How well do first-principles methods describe α-BeI2?

### Volume
| source | value | notes |
|---|---|---|
| SevenNet-l3i5+D3(BJ) (machine-learned potential) | 31.14 Å³/atom | calculated |
| r2SCAN+D4 | 35.14 Å³/atom | calculated |
| DFT (LDA) | 31.41 Å³/atom | calculated |
| r2SCAN+rVV10 | 33.96 Å³/atom | calculated |
| r2SCAN+D3(BJ) | 34.47 Å³/atom | calculated |
| MACE-MPA-0+D3(BJ) (machine-learned potential) | 32.15 Å³/atom | calculated |
| PET-OMAD-S+D3(BJ) (machine-learned potential) | 29.95 Å³/atom | calculated |
| PBE+D3(BJ) | 33.23 Å³/atom | calculated |
| PET-MAD-S 1.6+D3(BJ) (machine-learned potential) | 33.75 Å³/atom | calculated |
| rev-vdW-DF2 | 33.57 Å³/atom | calculated |
| expt. | 34.29 Å³/atom | diffraction |

### Density
| source | value | notes |
|---|---|---|
| PBE+D3(BJ) | 4.361 g/cm³ | calculated |
| r2SCAN+rVV10 | 4.28 g/cm³ | calculated |
| r2SCAN+D3(BJ) | 4.22 g/cm³ | calculated |
| expt. | 4.325 g/cm³ | orthorhombic, 298 K |